Simulation summary

## W2Ta (P-3m1)
r2SCAN results
average volume per atom: 16.5 Å^3/atom

## hcp Mg (P63/mmc), at 0.5 GPa
PET-OMAD-S (machine-learned potential) results
average volume per atom: 22.1 Å^3/atom
experiment: Mg (P63/mmc) at ambient pressure: volume 23.79 Å³/atom (diffraction)

## ringwoodite (Mg2SiO4)
RPBE results
average volume per atom: 10.0 Å^3/atom
experiment: volume 9.36 Å³/atom (diffraction)

## NaCl-type BaSe
PET-MAD-S 1.6 (machine-learned potential) results
average volume per atom: 36.5 Å^3/atom
experiment: volume 35.94 Å³/atom (diffraction)

## defect chalcopyrite HgAl2Se4
PET-MAD-S 1.6 (machine-learned potential) results
average volume per atom: 26.1 Å^3/atom
experiment: volume 24.99 Å³/atom (diffraction)

## rocksalt LiF
PBEsol+D3(BJ) results
average volume per atom: 8.0 Å^3/atom
experiment: volume 8.17 Å³/atom (diffraction)

## C (R-3m), at 1 GPa
GFN1-xTB (tight binding) results
average volume per atom: 8.4 Å^3/atom
experiment: C (Fd-3m) at ambient pressure: volume 5.67 Å³/atom (diffraction)

## TaPt2Al (P4/mmm)
LDA results
average volume per atom: 14.7 Å^3/atom

## NaLi7Se4 (P-43m)
LDA results
average volume per atom: 18.1 Å^3/atom

## hcp Cd
PET-OMat-S (machine-learned potential) results
average volume per atom: 22.7 Å^3/atom
experiment: volume 21.59 Å³/atom (diffraction)

## CaGe (Cmcm)
PBE results
average volume per atom: 25.2 Å^3/atom

## MgAg2Cd (Fm-3m)
LDA results
average volume per atom: 17.0 Å^3/atom
experiment: volume 18.29 Å³/atom (diffraction)